HfSi4C5 in P3m1 was studied in DFT-PBEsol, where its energy of formation equals -0.14 eV per atom.

trigonal ordered GaSe0.75S0.25 in P3m1 ((0001) in-plane biaxial strain of -3%) was studied in HSE06@PBE, where its calculated band gap equals 2.15 eV.

Within DFT-PBEsol, orthorhombic TaV3O8 in Cmmm ((100) in-plane biaxial strain of -1.6%) is found to have a volume of 10.0 Å³ per atom.

tetragonal Ga4Al3As6Bi in I-4m2 was studied in DFT-r2SCAN, where its calculated smallest direct gap equals 0.726 eV.

rhombohedral Cd6Se5Te in R3 was studied in DFT (LDA), where its calculated smallest direct gap equals 0.431 eV.

rock-salt aluminum arsenide was studied in MACE-MPA-0 (machine-learned potential), where its volume equals 18.4 Å³ per atom. As measured, AlAs (F-43m) has a volume of 22.67 Å³/atom (diffraction).

Within PET-OMat-S (machine-learned potential), orthorhombic PdWS4 in Imma is found to have a lowest optical phonon at the zone centre (negative if imaginary) of -109.1 cm⁻¹.

Within DFT-PBEsol, monoclinic Ni3Al4 in C2/m (+1% [010] uniaxial strain) is found to have a lattice constant a of 11.29 Å, a lattice constant b of 3.879 Å, a lattice constant c of 4.726 Å, a density of 4.789 g/cm³, a mean distance to the nearest neighbour of 2.393 Å and a shortest distance from Al to its first shell of neighbours of 2.376 Å.

orthorhombic ThOs2B2 in Fddd was studied in DFT-r2SCAN (remark: without LO-TO splitting), where its top optical phonon equals 804 cm⁻¹.

Within DFT-r2SCAN, cubic MgPbHfTiO6 in F-43m is found to have an energy of formation of -2.76 eV per atom.

Within DFT-PBEsol, orthorhombic PtNiGeSi in Pmn2_1 (+2.25% biaxial strain in (100), no Poisson relaxation) is found to have a density of states at the Fermi level of 0.311 states/eV per atom, an energy relative to the unstrained cell of 15.53 meV/atom and a mean in-plane stress, positive in tension of 7.448 GPa.

cubic Na2AgSbBr6 in Fm-3m was studied in DFT-r2SCAN, where its mean electron mass equals 0.28 electron masses.